Computed values

| Compound | Space group | System | Theory | Remark | Result | experimental value |
|---|---|---|---|---|---|---|
| gallium aluminum oxide GaAlO3 | R3m, no. 160 | -3% uniaxial strain along [1-100], other dimensions held | PBE+D3(BJ) | - | E_strain 9.243 meV per atom; uniaxial stress (tension positive) -9.462 GPa | - |
| MnFe2PdNi8 intermetallic | P4mm, no. 99 | +1.5% uniaxial strain along [001] | DFT (PBE) | - | N(E) within ~0.4 eV of EF 0.866 states/eV per atom; degree of spin polarisation around EF -43.36 %; largest on-site spin moment 3.365 Bohr magnetons; E_strain 1.214 meV per atom; uniaxial stress (tension positive) 2.280 GPa | - |
| cobalt gallium aluminum oxide CoGaAl2O6 | R3, no. 146 | - | PBE+U | - | formation energy from the elements -2.58 eV per atom | - |
| Ru2RhNi | P3m1 | - | PET-OMat-S (machine-learned potential) | without LO-TO splitting | highest Γ-point phonon frequency 272 1/cm | - |
| Al | Fm-3m | - | DFT (PBEsol) | - | single-crystal elastic constant C44 38.56 GPa; Hill-averaged Poisson ratio 0.317; longitudinal acoustic velocity (polycrystalline average) 6.819 km/s; polycrystalline transverse sound velocity 3.527 km/s; elastic Debye temperature θD 464.9 K | C44 = 28.3 GPa (fcc, single crystal), Poisson's ratio = 0.33 (fcc), longitudinal speed of sound = 6.26 km/s (293 K, isotropic solid), transverse speed of sound = 3.04 km/s (298 K), Debye temperature = 398 K (calorimetric, fitted to heat capacity curve) |
| ruthenium cobalt silicide RuCo3Si8 | C2/m, no. 12 | at 4.5 GPa | DFT (PBE) | - | volume per atom 13.1 Å³/atom | - |
| iron nickel boride Fe3NiB2 | Fmm2, no. 42 | +1% biaxial strain in the (001) plane | DFT-LDA | - | magnetic moment 0.73 μB per atom | - |
| tungsten molybdenum rhenium sulfide W2MoReS8 | Pmm2, no. 25 | +0.75% biaxial strain in the (010) plane | PBE+D3(BJ) | - | d_max from S to its first coordination shell 2.440 angstrom | - |
| 3C-SiC | - | - | revPBE | - | volume per atom 10.7 Å³/atom | volume = 10.35 Å³/atom (diffraction) |
| GeSi11 | P-4m2, no. 115 | +3.6% biaxial strain in the (001) plane | r2SCAN meta-GGA | doubtful: the gap is so narrow that the bands may be crossed or inverted | theoretical bandgap energy 0.14 eV | - |
| ordered HgS0.5Te0.5 | Pmmn, no. 59 | - | DFT (PBEsol) | - | N(E) within ~0.2 eV of EF 0.433 states/eV per atom | - |
| CuBi | P63/mmc | +1.2% uniaxial strain along [1-100] | DFT (PBEsol) | - | mean ε_trans -0.428 % | - |